## Cd1 Mn3 S4 [P-3m1, no. 164], pressurized to 1.5 GPa
SevenNet-l3i5 (machine-learned potential) results
average volume per atom: 17.5 Å3/atom

## O2 Pd1 Zn1 [Pmna, no. 53], ε_biax = -1% in the (010) plane
MACE-MPA-0 (machine-learned potential) results
average volume per atom: 12.5 Å3/atom

## Ga1 Sn2 [Fm-3m, no. 225]
CHGNet 0.3.0 (machine-learned potential) results
average volume per atom: 27.5 Å3/atom

## hexagonal-diamond Ge, ε_biax = -2.4% in the (0001) plane
PBEsol results
cell parameter a: 3.910 Å
unit cell dimension c: 6.663 Å
density: 5.469 g cm⁻³
avg. NN distance rNN: 2.419 Å
distance from germanium to the closest atom in its first coordination shell: 2.419 Å
distance from Ge to its farthest first-shell neighbor: 2.462 Å
experimental value: Ge (P63/mmc): a = 3.986, c = 6.577 Å (nanostructure, synchrotron X-ray diffraction); unstrained Ge (diamond cubic, Fd-3m): density = 5.35 g/cm³ (given as specific gravity)

## Sb2 Sn1 Te4 [I-4m2, no. 119], -3% strain applied along the [001] axis
PBEsol results
strain energy: 9.155 meV atom⁻¹
uniaxial stress (tension positive): -3.112 GPa

## Ag1 Bi1 Cl2 Te1 [Cmcm, no. 63]
rev-vdW-DF2 results
density: 6.099 g cm⁻³
avg. NN distance rNN: 2.845 Å
cell parameter a: 4.217 Å
b: 14.65 Å
unit cell dimension c: 9.085 Å
average nearest-neighbor distance at the 4-coordinate Te site: 2.803 Å

## SnSi13 [R3], on the lattice of GeSi13
GFN1-xTB (tight binding) results
shear modulus (VRH average): 44.48 GPa
E_VRH: 115.1 GPa
elastic tensor component C11: 159.2 GPa
elastic tensor component C12: 63.83 GPa
elastic tensor component C13: 56.27 GPa

## Cs4 F12 Mn1 Ni3 [R-3m, no. 166]
r2SCAN results
highest spin moment of any atom: 4.642 Bohr magnetons

## Pt1 S1 Te1, freestanding sheet
HSE06 results
remark: doubtful: this k-mesh is coarse for a metal
work function φ: 4.07 eV

## cubic perovskite PbTiO3, initialized in Pm-3m symmetry
PBE results
lowest ω_opt(Γ) (< 0 if imaginary): -181.3 cm-1
direction-averaged optical dielectric constant: 8.534
experimental value: PbTiO3 (P4mm): electronic permittivity = 6.25

## Li1 Na1 S2 [P3m1, no. 156], +1.5% (0001) biaxial strain, out-of-plane dimension fixed
HSE06@PBE results
calculated band gap Eg: 2.32 eV

## Mg1 O6 Ta2 [P4_2/mnm, no. 136], uniaxial [001] strain of +1.6%, laterally clamped
PBEsol results
calculated direct gap Eg,dir: 2.905 eV
experimental value: Mg1 O6 Ta2 (P42/mnm): optical gap = 4.28 eV (at an unstated temperature, from the absorption edge in transmission, on a single crystal)

## Fe1 Ni1 Te2 [P-3m1, no. 164], ε_biax = -2.4% in the (11-20) plane
PBEsol results
strain component in the direction normal to (11-20): 2.177 %

## Te2 V1, freestanding sheet
r2SCAN results
remark: doubtful
work function φ: 5.00 eV

## Cd1 Mg1 O4 Zn2 [P3m1, no. 156]
TPSS results
hole effective mass (harmonic mean over directions): 0.531 m0

## nevskite (BiSe), ε_biax = +0.8% in the (0001) plane
PBE+D3(BJ) results
calculated band gap Eg: 0.00 eV